Simulation summary

With r²SCAN, we obtain for Hf1 N4 Zr2 in Pnma (temperature: 300) a lattice thermal conductivity along c at 300 K by the Boltzmann equation in r2SCAN of 3.97 W/(m K).
With r²SCAN, we obtain for stannite-type Cu$_2$MgSnSe$_4$ (temperature: 300) a lattice thermal conductivity along c at 300 K by the Boltzmann equation in r2SCAN of 4.42 W/(m K).
Calculations on ordered AlSb$_{0.125}$As$_{0.875}$ in F$\bar{4}$3m (temperature: 300, grain: 2) with r²SCAN yield a lattice thermal conductivity along c at 300 K by the Boltzmann equation in r2SCAN of 57.08 W/(m K).
With r²SCAN, we obtain for Ba2 Na1 O6 Re1 in I4/m (temperature: 300) a lattice thermal conductivity along c at 300 K by the Boltzmann equation in r2SCAN of 1.20 W/(m K).
With r²SCAN, we obtain for MgCdZn2Te4 in I-4 (temperature: 300) a lattice thermal conductivity along c at 300 K by the Boltzmann equation in r2SCAN of 6.86 W/(m K).
With r2SCAN+rVV10, we obtain for ordered Mg$_{0.75}$Cd$_{0.25}$Te in P$\bar{4}$3m (temperature: 300) a lattice thermal conductivity along c at 300 K by the Boltzmann equation in r2SCAN of 6.62 W/(m K).
Calculations on Ge3 Mg2 O8 in P6$_3$mc (temperature: 300) with r²SCAN yield a lattice thermal conductivity along c at 300 K by the Boltzmann equation in r2SCAN of 9.42 W/(m K).
With r²SCAN, we obtain for Ruddlesden-Popper Sr$_3$Hf$_2$O$_7$ in Cmc2$_1$ (temperature: 300) a lattice thermal conductivity along c at 300 K by the Boltzmann equation in r2SCAN of 2.77 W/(m K).
Calculations on Ge1 O6 Sr1 Te1 in P312 (temperature: 300) with r²SCAN yield a lattice thermal conductivity along c at 300 K by the Boltzmann equation in r2SCAN of 5.82 W/(m K).
With r²SCAN, we obtain for Cd2 Hg1 Te3 in Cmc2$_1$ (temperature: 300) a lattice thermal conductivity along c at 300 K by the Boltzmann equation in r2SCAN of 1.11 W/(m K).
Calculations on Cd1 Cu2 S2 Si1 Te2 in C2 with r²SCAN yield a lattice thermal conductivity along c at 300 K by the Boltzmann equation in r2SCAN of 3.87 W/(m K).
Calculations on SrY2O4 in Pnma (temperature: 300) with r²SCAN yield a lattice thermal conductivity along c at 300 K by the Boltzmann equation in r2SCAN of 2.87 W/(m K). In experiments on SrY2O4 (Pnma), the thermal conductivity is 7.6 W/(m K) (polycrystal, 99% dense, 300 K, laser flash with DSC heat capacity).
Calculations on ordered Mg$_{0.8}$Zn$_{0.2}$Se in P2$_1$ (temperature: 300) with r2SCAN+rVV10 yield a lattice thermal conductivity along c at 300 K by the Boltzmann equation in r2SCAN of 10.90 W/(m K).
Calculations on Ag1 In1 Mg2 Se4 in Pmn2$_1$ (temperature: 300) with r²SCAN yield a lattice thermal conductivity along c at 300 K by the Boltzmann equation in r2SCAN of 1.79 W/(m K).
With r²SCAN, we obtain for Ag1 Cd1 O2 in P$\bar{1}$ (temperature: 300, grain: 20) a lattice thermal conductivity along c at 300 K by the Boltzmann equation in r2SCAN of 6.10 W/(m K).
With r²SCAN, we obtain for C2 O6 Ti1 in Pa$\bar{3}$ (temperature: 300) a lattice thermal conductivity along c at 300 K by the Boltzmann equation in r2SCAN of 1.32 W/(m K).